Computed values

1. Ca1 Ga2 Te4 (space group Cccm): HSE06 calculated minimum vertical gap between the valence and conduction bands 1.18 eV
2. ordered Hf0.5Ti0.5O2 (space group I-4m2): r2SCAN calculated minimum vertical gap between the valence and conduction bands 2.92 eV
3. Ag1 Al2 Na1 O4 (space group Pc): HSE06 calculated minimum vertical gap between the valence and conduction bands 3.85 eV, calculated band-gap energy (incl. SOC) 3.24 eV
4. NbSbO5 (space group P-1): HSE06 calculated minimum vertical gap between the valence and conduction bands 4.27 eV, calculated band-gap energy (incl. SOC) 4.13 eV
5. ordered LiBaSr0.5Ca0.5SiN3 (space group Cc): HSE06 calculated minimum vertical gap between the valence and conduction bands 2.94 eV
6. B13 C3 N12 (space group P-3m1): HSE06 calculated minimum vertical gap between the valence and conduction bands 2.21 eV
7. Ba1 Ca2 N6 Si2 Sr2 (space group C2/c): HSE06 calculated minimum vertical gap between the valence and conduction bands 2.92 eV, calculated band-gap energy (incl. SOC) 2.80 eV
8. BiGaTeO6 (space group P-31c): HSE06 calculated minimum vertical gap between the valence and conduction bands 3.94 eV; vs measured: BiGaTeO6 (P312): band gap 3.49 eV (298 K, UV-vis diffuse reflectance)